{"compound": "W2Mo2CrN5", "space_group": "P-6m2", "system": "P3m1 order with 18% unlike pairs", "method": "DFT (r2SCAN)", "calculated density [g/cm³]": 11.55, "avg. NN distance rNN [Å]": 2.138}
{"compound": "PdGeSe4", "space_group": "No. 10", "system": "biaxially strained by +3% in the (100) plane, cell otherwise fixed", "method": "rev-vdW-DF2", "computed electronic band gap [eV]": 0.0}
{"compound": "FeCoPd6", "space_group": "No. 123", "method": "DFT (r2SCAN)", "C13 [GPa]": 151.9, "C33 [GPa]": 240.3, "C44 [GPa]": 89.02, "maximum local spin moment [μ_B]": 3.590, "orbital contribution to the magnetic moment of the most magnetic element [μ_B]": 0.053, "polycrystalline Poisson's ratio ν (Hill average)": 0.340}
{"compound": "Sc5AlB2N8", "space_group": "No. 156", "system": "under 3 GPa pressure", "method": "DFT-PBEsol", "atomic volume [Å³/atom]": 12}
{"compound": "Cd3Se2Te", "space_group": "P3m1", "method": "hybrid DFT (HSE06)", "electron band mass [m_e]": 0.10}
{"compound": "VSe2", "space_group": "R3m", "system": "on the lattice of TaSe2", "method": "HSE06+D3(BJ)", "total magnetic moment per atom [μ_B/atom]": 0.3}
{"compound": "Mg6Rh2Pt", "space_group": "No. 164", "method": "MS0", "N(E) within ~0.2 eV of EF [states/eV per atom]": 0.252}
{"compound": "K2NaLaF6", "space_group": "No. 87", "system": "+0.75% equibiaxial strain in (001)", "method": "hybrid DFT (HSE06)", "atomic volume [Å³/atom]": 18}
{"compound": "AuAg2Bi4", "space_group": "C2/m", "method": "PET-OMAD-S (machine-learned potential)", "frequency of the lowest Γ-point optical mode (negative values denote imaginary frequencies) [cm^-1]": 36.87}
{"compound": "Ta6HgAu", "space_group": "No. 123", "method": "PET-OMAD-S (machine-learned potential)", "C44 [GPa]": 87.11, "polycrystalline Poisson's ratio ν (Hill average)": 0.354}
{"compound": "Ru5Co2", "space_group": "C2/m", "system": "spins parallel", "method": "DFT-PBEsol", "atomic volume [Å³/atom]": 13}
{"compound": "CSi7", "space_group": "No. 115", "method": "GFN1-xTB (tight binding)", "N(E) within ~0.2 eV of EF [states/eV per atom]": 0.041, "arithmetic mean of the Voigt and Reuss shear moduli [GPa]": 54.18, "Hill-averaged Young's modulus [GPa]": 139.1, "C11 [GPa]": 192.0, "C12 [GPa]": 54.96, "C13 [GPa]": 78.92}
{"compound": "Gd2AgPtAl8Ge4", "space_group": "No. 12", "method": "SevenNet-l3i5 (machine-learned potential)", "remark": "without LO-TO splitting", "highest optical phonon frequency at Γ [cm^-1]": 302}
{"compound": "titanite-type CaGe2O5", "space_group": "No. 15", "system": "biaxially strained by +2.4% in the (100) plane, cell otherwise fixed", "method": "DFT (r2SCAN)", "elastic strain energy [meV atom⁻¹]": 13.66, "average in-plane stress (tensile positive) [GPa]": 8.125}
{"compound": "Ti3Mo13", "space_group": "No. 38", "method": "MACE-MPA-0 (machine-learned potential)", "atomic volume [Å³/atom]": 16}
{"compound": "ZrRu3N4", "space_group": "No. 65", "method": "DFT (r2SCAN)", "atomic volume [Å³/atom]": 10}
{"compound": "Cu2ZnVS4", "space_group": "No. 82", "method": "DFT-PBEsol", "N(E) within ~0.2 eV of EF [states/eV per atom]": 0.345, "spin polarisation of the electronic states near the Fermi level [%]": 99.86, "maximum local spin moment [μ_B]": 1.072}
{"compound": "C4H4N8", "space_group": "P21/c", "method": "TASK", "electron band mass [m_e]": 1.80}
{"compound": "TaNbN2", "space_group": "No. 44", "system": "-3% equibiaxial strain in (001)", "method": "DFT-PBEsol", "maximum first-shell bond length around nitrogen [Å]": 2.244, "(001) out-of-plane strain [%]": 1.508}
{"compound": "BaLi4Sb2", "space_group": "No. 166", "system": "shear strain of +6.75% between the [0001] and [11-20] directions", "method": "hybrid DFT (HSE06)", "strong-absorption onset (α = 10 μm⁻¹) [eV]": 2.028, "power reflection coefficient at 589 nm [%]": 36.20, "n at 589 nm": 3.889, "k (589 nm)": 0.692, "n at 193 nm": 1.003, "k (193 nm)": 1.975}
{"compound": "ZrCoSi3", "space_group": "No. 65", "method": "hybrid DFT (HSE06)", "computed electronic band gap [eV]": 0.0}
{"compound": "Ti7Co", "space_group": "No. 200", "method": "optB88-vdW", "N(E) within ~0.2 eV of EF [states/eV per atom]": 1.841}
{"compound": "Pd2Ga", "space_group": "No. 140", "method": "DFT (r2SCAN)", "atomic volume [Å³/atom]": 15, "expt.": "Pd2Ga (Pnma): volume = 14.43 Å³/atom (295 K, diffraction)"}
{"compound": "ZnSnP14", "space_group": "No. 62", "system": "under uniaxial strain of -1.5% in the [010] direction", "method": "DFT-PBEsol", "elastic strain energy [meV atom⁻¹]": 2.165, "uniaxial stress (+ tensile, − compressive) [GPa]": -2.436}